Hf3AlC2 MAX phase (P63/mmc) by phonons alone in r2SCAN, at 300 K → mean free path of conduction electrons at 300 K with the r2SCAN meta-GGA 11.8 nm
ordered Cd0.8Zn0.2Te (R3m) by TASK → excess of the minimum direct energy gap over Eg (DFT, TASK functional) 0.00 eV
epsilon-Bi2O3 by r2SCAN → bulk modulus B0 28 GPa; vs experiment: Bi2O3 (alpha, monoclinic, P21/c): bulk modulus = 85.4 GPa (powder, 300 K, high-pressure synchrotron XRD)
B2 Co2 Ta1 (I4/mmm) by r2SCAN, harmonic → highest frequency in the r²SCAN phonon dispersion 665 cm⁻¹, r2SCAN frequency of the softest cell-doubling mode (imaginary shown as negative) 103 cm⁻¹, first phonon band gap edge ratio from r2SCAN (upper/lower, 1 when there is no gap) 1.11, volumetric lattice heat capacity CV/V at 298 K from r2SCAN harmonic phonons 3.331 MJ/(m³·K)
I1 La1 Se1 (Pmmn), wavelength: 193, thickness: 2000, diameter: 50, bias: 3, gap: HSE06, bands: hse06 by HSE06, with r2SCAN's spin-orbit correction → theoretical photodiode band gap 3.42 eV
Ag2 Pd1 (C2/m) by r2SCAN+rVV10 → bulk modulus B0 138 GPa
In1 N1 Zr2 (P6_3/mmc) by r2SCAN → r2SCAN London penetration depth λL in the clean limit, including any SOC correction 63 nm, ξ0 (clean limit, r2SCAN + any SOC correction) 958 nm, λ × mean-squared phonon energy from r2SCAN (SOC correction included, if any) 359 meV², r2SCAN logarithmically averaged phonon energy ħω_log, with the spin-orbit coupling correction if any 21.0 meV
Cs2SiSe3 (C2/m) by r2SCAN+rVV10 → bulk modulus B0 16 GPa
Cd1 La2 O1 (Cmcm) by r2SCAN → shear modulus 31 GPa, E-modulus 81 GPa
Pb3 Zr5(11-22) surface (P6_3/mcm) by r2SCAN → work function φ 3.8 eV
TiGa2 (I41/amd) by r2SCAN with the coupling to phonons → Sommerfeld coefficient γ (r2SCAN, SOC-corrected where applicable) 2.54 mJ/(mol K²)
Ge1 Ni1 O3 (R-3) by HSE06 → MFP below which phonons contribute 50% of κ_lat at 300 K (HSE06, BTE) 66.5 nm, relative contribution of four-phonon processes to the scattering of heat-carrying modes at 300 K, from the Boltzmann transport equation with HSE06 3.3 %
O9 V4 (Pnma) by r2SCAN+U → bulk modulus B0 116 GPa
Ag1 Al2 Cu1 S4 (I-42m) by HSE06 → theoretical VBM–CBM gap 2.6 eV
O2 S1 Sc2 (P6_3/mmc) by HSE06 → a-axis lattice thermal conductivity at 300 K (BTE, HSE06) 16.40 W/m·K, κL along b at 300 K (BTE, HSE06) 16.40 W/m·K, HSE06 κph(300 K) along the crystallographic c axis from the Peierls–Boltzmann equation 11.29 W/m·K, MFP below which phonons contribute 50% of κ_lat at 300 K (HSE06, BTE) 19.0 nm, average lattice thermal conductivity without isotope scattering at 300 K from the Boltzmann transport equation using HSE06 14.80 W/m·K, relative contribution of four-phonon processes to the scattering of heat-carrying modes at 300 K, from the Boltzmann transport equation with HSE06 4.7 %
ordered Mg0.8Zn0.2O (C2/m) by HSE06 → ΔEf -2.5 eV/atom